Simulation summary

crystal & space group & method & cell volume per atom [A^3/atom] & measured \\
\hline
Zn2Cu4Sr3 & C2/m & r²SCAN & 22.2 & - \\
Y6As3P2Te & C2/m & r²SCAN & 24.8 & - \\
PtIrCo6 & P-6m2 & r²SCAN & 11.9 & - \\
CuPd6Te & C2/m & r²SCAN & 15.4 & - \\
Ga3Sr2Ba2 & C2/m & r²SCAN & 36.6 & - \\
Y2AuGa3 & Cm & r²SCAN & 20.4 & - \\
Ga3InAg4Ca2 & P-4m2 & r²SCAN & 21.4 & - \\
Ga2Mn2Se5 & P-3m1 & r2SCAN+rVV10 & 22.9 & - \\
Ba4LaPu3O12 & Im-3m & r²SCAN & 17.4 & - \\
C21H14O2S & P2_1 & r2SCAN+rVV10 & 10.0 & - \\
Sn2NiLa8 & C2/m & r²SCAN & 31.2 & - \\
Mg5Pd2Zn5 & Immm & r²SCAN & 17.3 & - \\
IrCuCa2O6 & P-1 & r2SCAN+U & 11.6 & - \\
V3SIBr6 & Cm & r2SCAN+U+rVV10 & 26.7 & - \\
C8H8N4O2S & Cc & r2SCAN+rVV10 & 10.0 & volume 11.03 Å³/atom (293 K, diffraction) \\
Ag2Mg & Cmcm & r²SCAN & 17.7 & - \\